Simulation summary

Q: What does LDA+U give for a two-dimensional structure of Br₆SnZn?
A: The ionization potential is 7.17 eV.

Task: estimate the GFN1-xTB (tight binding) result for C₃GeSi₄ (Pmm2, No. 25).
Answer: density of states within about 0.2 eV of the Fermi level 0.139 states/eV per atom

Task: estimate the r2SCAN+SOC result for Pt2GeSi (Pmc21).
Answer: density of states within about 0.2 eV of the Fermi level 0.240 states/eV per atom

Q: What does optB88-vdW give for CuAu-ordered AlAs₂Ga?
A: The volume is 23.8 Å³ per atom.

Q: What does PET-OMat-S (machine-learned potential) give for CoNi₂PtSi₄ (Pm, No. 6)?
A: The formation energy is -0.54 eV per atom.

Task: estimate the TPSS result for Al₃MoTi₄ (Cm, No. 8) (-3% isotropic strain within the (100) plane) (remark: doubtful: the average over energy may be far from the value at the Fermi level itself, and can even change the other way).
Answer: density of states within about 0.2 eV of the Fermi level 0.844 states/eV per atom

Q: What does BLYP give for a two-dimensional structure of Hf₃SSe₇V?
A: The work function is 5.26 eV.

Q: What does PET-OMAD-S (machine-learned potential) give for LaOPZn (P4/nmm, No. 129) (-0.5% isotropic strain within the (100) plane) (remark: without LO-TO splitting)?
A: The highest zone-center phonon frequency is 405 cm⁻¹.

Q: What does PBE give for BiGe₂Sb₃Te₈ (R3m, No. 160) (+0.5% isotropic strain within the (0001) plane)?
A: The lattice constant a is 4.353 Å, the lattice constant c is 79.94 Å, the density is 6.609 g/cm³, the mean distance to the nearest neighbour is 3.030 Å, the shortest distance from Bi to its first shell of neighbours is 3.088 Å and the longest distance from Bi to its first shell of neighbours is 3.362 Å.

Q: What does r2SCAN give for HgSe₂Zn (P3m1, No. 156) (+1.6% isotropic strain within the (10-10) plane)?
A: The energy relative to the unstrained cell is 3.466 meV/atom and the mean in-plane stress, positive in tension is 1.396 GPa.

Q: What does PBE give for NaCl-type BiSc?
A: The density of states within about 0.2 eV of the Fermi level is 0.199 states/eV per atom, the mean Fermi velocity is 6.060 10⁵ m/s, the shear modulus (Hill average) is 31.05 GPa, the Young's modulus (Hill average) is 79.20 GPa, the elastic constant C11 is 132.4 GPa and the elastic constant C12 is 21.99 GPa.

Task: estimate the r2SCAN result for In3GaTe4 (I422).
Answer: mean electron effective mass 0.17 electron masses

Task: estimate the r2SCAN+D3(BJ)-ATM result for NaGe2N3 (Cmc21) (-0.75% uniaxial strain along [010]).
Answer: energy relative to the unstrained cell 0.461 meV/atom and uniaxial stress, positive in tension -1.622 GPa

Q: What does PBE give for AgFe₃Ni₂Pt₆ (C2/m, No. 12)?
A: The lattice constant a is 9.328 Å, the lattice constant b is 5.536 Å, the lattice constant c is 6.658 Å, the density is 15.11 g/cm³, the mean distance to the nearest neighbour is 2.652 Å and the β of the conventional cell is 92.43 °.

Q: What does LDA give for gamma-TiAl (P4/mmm)?
A: The elastic constant C13 is 98.14 GPa, the elastic constant C33 is 185.5 GPa and the elastic constant C44 is 125.6 GPa.

Q: What does r2SCAN give for AlCuO₁₂Sb₄ (P2/m, No. 10)?
A: The largest spin moment on one atom is 0.215 μB.

Task: estimate the MACE-MPA-0 (machine-learned potential) result for AlGaO₃ (Pm-3m, No. 221).
Answer: bulk modulus 151 GPa

As measured, NiSi (Pnma) at ambient pressure has a volume of 12.15 Å³/atom (diffraction).
Task: estimate the PBEsol result for NiSi (Pmmn) (at 4 GPa).
Answer: volume 11.0 Å³ per atom

Q: What does PBEsol give for Pb₄SiSn (P3m1, No. 156) (remark: doubtful: it includes the strain energy of another functional's geometry)?
A: The formation energy is 0.36 eV per atom.

Task: estimate the LAK result for BrOPr (P4/nmm, No. 129).
Answer: net magnetic moment 0.67 μB per atom

Q: What does PET-OMat-S (machine-learned potential) give for AgAl₅Cu₄ (C2/m, No. 12) (uniaxial strain ε = +3.6% along [010])?
A: The volume is 15.0 Å³ per atom.

Q: What does PBE give for Co₆MoTa (P4/mmm, No. 123) (+3% isotropic strain within the (001) plane)?
A: The strain normal to the (001) plane is -2.798 %.

Experiment gives RhTe2 (P-3m1) a = 3.92, c = 5.41 Å (CdI2 type, high-temperature form, quenched from 1200 C, X-ray diffraction) and a density of 8.26 g/cm³ (X-ray density).
Q: What does PBEsol give for CdI2-type RhTe₂?
A: The lattice constant a is 3.907 Å, the lattice constant c is 5.296 Å, the density is 8.492 g/cm³ and the mean distance to the nearest neighbour is 2.635 Å.

Task: estimate the LDA result for Cd5S2Se2Te (I-4m2) (+0.75% biaxial strain in the (100) plane).
Answer: volume 27.3 Å³ per atom